Computed values

formula; space group; case; functional; result; experiment
YGaAl2N4; C2/m; -0.5% uniaxial strain along [100]; LDA; calculated smallest direct gap 1.948 eV; -
InGaO3; R-3; +3.6% (0001) biaxial strain; MS2; calculated smallest direct gap 1.259 eV; unstrained InGaO3 (β-Ga2O3 type, C2/m): band gap 3.3 eV (approximate)
SrFe2HfO6; R3; -; r²SCANh; "calculated smallest direct gap 3.130 eV; largest spin moment on one atom 4.093 μB"; -
rutile germanium dioxide; -; strained +1.5% in shear between [110] and [001]; LDA (VWN); calculated smallest direct gap 1.103 eV; unstrained GeO2 (rutile, P42/mnm): band gap 4.68 eV (10 K, optical absorption)
In2GaN3; P3m1; -; rSCAN; calculated smallest direct gap 0.274 eV; -
SnGeSeTe; Pmn2_1; (010) plane strained biaxially by +3%, remaining dimensions unchanged; PBE0; calculated smallest direct gap 1.581 eV; -
Na2Zn2CSe; P4mm; [110] axis strained uniaxially by -1.5%; PBEsol; calculated smallest direct gap 0.691 eV; -
ordered MgS0.5Se0.5; P3m1; -; HSE06; calculated smallest direct gap 3.889 eV; -
SnPtS4; P2/m; -; PBE0; calculated smallest direct gap 2.465 eV; -
NaHS; P21/m; +5.4% shear strain between [001] and [010]; HSE06; calculated smallest direct gap 4.398 eV; -
InGaAlP3; P3m1; -; PBE+D3; calculated smallest direct gap 0.836 eV; -
tantalum pentoxide (Ta2O5); Cmmm; +1.5% (001) biaxial strain; AM05; calculated smallest direct gap 2.744 eV; unstrained Ta2O5 (Amm2): band gap 4.0 eV (powder, diffuse reflectance)
ScCu3In2O6; C2/m; [010] axis strained uniaxially by +1.5%; r²SCAN; calculated smallest direct gap 1.766 eV; -
ZnIn2O4; Pnma; -; PBE; calculated smallest direct gap 0.838 eV; -
Ga2AlN3; Immm; [100] axis strained uniaxially by -1%; TASK; calculated smallest direct gap 2.854 eV; Ga2AlN3 (alloy, P63mc): band gap 4.09 eV (film, photoluminescence peak)
Ga5AlP6; Cm; -; HSE06@PBE; calculated smallest direct gap 2.237 eV; -